First-principles data

- LaCo3Cu2 (space group P6/mmm): r2SCAN largest local moment 1.72 μ_B, magnetization 0.00 T, abs(P(EF)) 0.0 %, energy of the lowest non-ferromagnetic order relative to the ferromagnetic state -43 meV per magnetic atom
- Y4RhSi (space group P4/mcc): r2SCAN calculated density 5.32 g/cm3, energy relative to competing phases 91 meV atom⁻¹, cohesive energy (E_coh) 5.03 eV atom⁻¹, density of states at the Fermi level 0.62 per eV per atom
- LiMn2O4 (space group I41/amd): r2SCAN formation energy -2.11 eV atom⁻¹ [lab value: LiMn2O4 (Fd-3m): formation enthalpy = -1381 kJ/mol (298 K)]
- PtZnAl3 (space group P3m1): PBE calculated bandgap 0.00 eV